Calculations on CdClI (P3m1, trigonal) with LDA yield a lowest q = 0 optical phonon frequency ν_opt (minus sign if imaginary) of 97.37 1/cm.
With HSE06, we obtain for Be2Zn3S4Se (I-4m2, tetragonal) ([100], [001] shear strain component = +1.2%) a theoretical energy band gap of 3.86 eV.
With PBEsol, we obtain for MgBe4S2Se3 (Imm2, orthorhombic) a ΘD (elastic) of 424.9 K.
Calculations on Cu3Au-type Pt3In (+1.6% (111) biaxial strain) with r2SCAN-L yield an average volume per atom of 16.9 A^3/atom. As measured, unstrained Pt3In (Pm-3m) has a volume of 15.86 Å³/atom (diffraction).